TlAgBi2SnSe2S3 (R3m) / hybrid DFT (HSE06) / computed bandgap energy 0.53 eV
Th2S3-type Ti$_2$O$_3$ / DFT (r2SCAN) / computed bandgap energy 0.27 eV; vs measured: Ti2O3 (corundum, R-3c): band gap = 0.2 eV (298 K)
NaBi$_2$ (Cmcm, orthorhombic), without spin polarization / r2SCAN+rVV10 / computed bandgap energy 0.00 eV
Cs$_2$HgCdF$_6$ (Fm$\bar{3}$m, cubic) / hybrid DFT (HSE06) / computed bandgap energy 3.71 eV
CsLiGa$_2$S$_2$Cl$_4$ (P3$_1$, trigonal) / hybrid DFT (HSE06) / computed bandgap energy 4.43 eV
GeSi (R-3m) / hybrid DFT (HSE06) / computed bandgap energy 0.99 eV; vs measured: Si0.5Ge0.5 (alloy, amorphous): optical gap = 1.45 eV (film, hydrogenated a-Si,Ge:H, about 50 at.% Ge, glow discharge, Tauc plot)
Ba2SrAu2Al2O5 (I212121) / DFT (r2SCAN) / computed bandgap energy 2.00 eV
Zn$_2$AsCl (I$\bar{4}$2d, tetragonal) / r2SCAN+rVV10 / computed bandgap energy 1.76 eV
MgBe$_2$Se$_3$ (Cc, monoclinic) / hybrid DFT (HSE06) / computed bandgap energy 3.55 eV
VW$_6$O$_{12}$ (P1, triclinic) / hybrid DFT (HSE06) / computed bandgap energy 1.40 eV
Ba2InO3F (P4/nmm) / hybrid DFT (HSE06) / computed bandgap energy 3.62 eV; vs measured: band gap = 4.28 eV (powder, diffuse reflectance)
MgMoTeO$_6$ (P2$_1$2$_1$2, orthorhombic) / r2SCAN+rVV10 / computed bandgap energy 3.32 eV
Mn4Ti3Ge2O18 (C2/m) / r2SCAN+U / computed bandgap energy 2.09 eV
CdSe2O5 (C2/c) / hybrid DFT (HSE06) / computed bandgap energy 4.63 eV
InAlF$_6$ (R$\bar{3}$, rhombohedral) / hybrid DFT (HSE06) / computed bandgap energy 7.75 eV
tetragonal PtS / G0W0 with spin-orbit coupling / computed bandgap energy 1.34 eV; vs measured: band gap = 0.64 eV (thermal gap)